Calculated properties

InGa3O6 in R-3; MACE-MPA-0 (machine-learned potential); formation energy -1.89 eV per atom
NiCuAl2 in P4/mmm; DFT (PBEsol) (remark: without LO-TO splitting); highest zone-center phonon frequency 364 cm⁻¹
Pb2HfZrO6 in P4/mmm, same cell size and shape as Pb2HfTiO6; DFT (PBEsol); calculated band gap 2.27 eV
TlBi in R-3m; revTPSS; density of states within about 0.2 eV of the Fermi level 0.596 states/eV per atom
MoCrS4 in P-6m2; PBE+D3(BJ) (remark: doubtful: the gap is so narrow that the bands may be inverted); mean electron effective mass 1.22 electron masses
La-123 (Ba2LaCu3O7), (001)-plane biaxial strain: +1%; DFT (PBEsol); longest distance from Cu to its first shell of neighbours 2.120 Å; strain normal to the (001) plane -0.841 %
SnGe2N4 in Pm, uniaxial strain ∥ [100]: -2.25%; DFT (PBE) (remark: doubtful); hole mass (harmonic mean over directions) 2.358 m_e
Sn2SSe in Amm2, (001)-plane biaxial strain: -0.5%; rev-vdW-DF2 (remark: doubtful); calculated band gap 0.29 eV
L12 YIn3; optB88-vdW; bulk modulus 55 GPa
MnCoPt4Al2 in R-3m, external pressure of 5 GPa; DFT (LDA); net magnetic moment 0.69 μB per atom
HfCoSi in F-43m, -2.25% biaxial strain in the (110) plane; DFT (LDA); density of states within about 0.2 eV of the Fermi level 1.705 states/eV per atom; mean Fermi velocity 1.632 10⁵ m/s; spin polarisation near the Fermi level -3.95 %; largest spin moment on one atom 0.102 μB
MgAl2O4 spinel in Fd-3m, (001)-plane biaxial strain: -0.5%; DFT (PBEsol) (remark: without LO-TO splitting); highest zone-center phonon frequency 750 cm⁻¹ [experiment: unstrained MgAl2O4 (cubic spinel, Fd-3m): highest zone-centre phonon 768 cm⁻¹ (single crystal, confocal Raman)]
Cd7S5Se2 in R3m, (0001) in-plane biaxial strain of -4.5%, no out-of-plane cell relaxation; MACE-MPA-0 (machine-learned potential); energy relative to the unstrained cell 41.30 meV/atom; mean in-plane stress, positive in tension -5.892 GPa
SnMgO2 in P4mm, external pressure of 2 GPa; PBE0@PBE; calculated band gap 2.68 eV
Sr6SnGeO2 in Imm2; BLYP+D3(BJ); volume 25.9 Å³ per atom
PbSiCSn in P3m1; PET-MAD-S 1.6 (machine-learned potential); volume 22.0 Å³ per atom
GeBiSbTe4, two-dimensional crystal; hybrid DFT (HSE06) (remark: doubtful); electron affinity 4.19 eV
Al3AsSb2 in I-4m2; PBEsol+D3(BJ); hole mass (harmonic mean over directions) 0.194 m_e
MgCu2-type ThRu2; DFT (PBEsol); Poisson's ratio (Hill average) 0.463; longitudinal speed of sound in a polycrystal 3.984 km/s; transverse speed of sound in a polycrystal 1.047 km/s; elastic Debye temperature 135.6 K
WO3 in P-421m, -1% biaxial strain in the (001) plane; DFT (PBE) (remark: doubtful); mean electron effective mass 0.31 electron masses [experiment: unstrained WO3 (P21/c): electron mass 0.9 m_e (298 K, approximate value)]
Pd3Pt3GeSi2 in P-6; MACE-MPA-0 (machine-learned potential); shear modulus (Hill average) 45.36 GPa; Young's modulus (Hill average) 125.8 GPa; elastic constant C11 250.7 GPa; elastic constant C12 170.1 GPa; elastic constant C13 156.0 GPa; elastic constant C33 206.7 GPa
Ru5Co in P-3m1, (0001)-plane biaxial strain: +1.5%; DFT (PBE); lattice constant a 2.745 Å; lattice constant c 25.05 Å; density 11.47 g/cm³; mean distance to the nearest neighbour 2.608 Å; shortest distance from Co to its first shell of neighbours 2.564 Å; longest distance from Co to its first shell of neighbours 2.745 Å
InGa3Se4 in Cm, (100)-plane biaxial strain: -0.8%; PBEsol+D3(BJ); calculated band gap 0.81 eV
cubic RbPbCl3, external pressure of 0.5 GPa; DFT (PBE); mean electron effective mass 0.27 electron masses